DFT results

When zinc blende silicon carbide is calculated with MACE-MPA-0 (machine-learned potential), the volume per atom is 10.6 Å^3/atom. Experiment gives it a volume of 10.35 Å³/atom (diffraction). When SnPbGe2Se4 (space group Pm) is calculated with LDA, the volume per atom is 24.2 Å^3/atom.